First-principles data

According to DFT-PBE, the (110) surface of ZrTiN2 (space group P4/mmm, No. 123) (thickness t = 6.6 Å) has a workfunction of 2.4 eV. According to PBE+D4, the (110) surface of CsCl-type potassium chloride (thickness t = 13.6 Å) has a theoretical lowest direct band-gap energy E_dir of 4.260 eV. Experimentally, bulk KCl (Fm-3m) has a band gap of 8.7 eV. At the DFT-PBEsol level, CsRbBrI (space group I4/mmm) shows a CBM effective mass of 0.29 m0. According to DFT-PBEsol, WMoSi4 (space group Cmme, No. 67) has a compression modulus of 227 GPa. According to PET-OMat-S (machine-learned potential), Cr_Pt in sudovikovite (platinum diselenide) (1/9 substitution) (remark: doubtful: it includes the strain energy of another functional's geometry) has an energy of substitution of 0.1 eV. At the DFT-PBE level, a neutral Al-on-Ti antisite in Ti2AlC MAX phase (space group P63/mmc) (32-atom cell) shows a near-Fermi-level density of states (DOS, window half-width ≈ 0.4 eV) of 0.408 states/eV per atom. According to PET-OMat-S+D3(BJ) (machine-learned potential), In4GaP4As (space group Cm, No. 8) (remark: without LO-TO splitting) has a highest phonon wavenumber at q = 0 (without LO–TO splitting) of 349 cm⁻¹. According to DFT (LDA), the (10-10) surface of cinnabar (mercuric sulfide) (space group P3_221, No. 154) (thickness t = 11.9 Å) has a theoretical band gap of 1.4 eV. In experiments on bulk HgS (α (cinnabar, hexagonal), P3121), the band gap is 2.0 eV. According to DFT-PBE, the (0001) surface of hexagonal gadolinia (space group P-3m1, No. 164) (thickness t = 17.9 Å) has an ionization potential of 5.9 eV. According to r2SCAN+rVV10, a sheet of MoO3-II (space group P21/m) (1 layer) has an ionization potential of 8.9 eV. As measured, MoO3 (Pnma) has an ionisation energy of 9.5 eV. According to r2SCANh, Sc3InN4 (space group Cmmm) has a theoretical maximum gap around the Fermi energy of 1.791 eV and a theoretical HOMO-LUMO gap of 1.791 eV. At the HSE06@PBE level, the (110) surface of potassium triselenide (space group Cmc2_1, No. 36) (thickness t = 17.9 Å) shows a theoretical band gap of 1.6 eV. According to MACE-MPA-0 (machine-learned potential), the (100) surface of Mg3Zn2O5 (space group C2/m, No. 12) (thickness t = 17.3 Å) has a specific surface energy of 2.2 J/m2. According to DFT-PBE, Cd2SeTe (space group P3m1, No. 156) has a theoretical maximum gap around the Fermi energy of 0.355 eV and a theoretical HOMO-LUMO gap of 0.355 eV. At the DFT-PBEsol level, a (100) thin film of indium bismuthide (thickness ≈ 12 Å, Sb substituted for the outermost Bi) shows an avg. NN distance r_NN of 3.038 angstrom, a distance between the outermost atomic planes of 9.621 angstrom and a substituent–host nearest-neighbor distance in the film of 2.966 angstrom. According to DFT-PBE, the (11-20) surface of YScInN3 (space group P3m1, No. 156) (thickness t = 8.4 Å) has an electron affinity χ of 2.8 eV.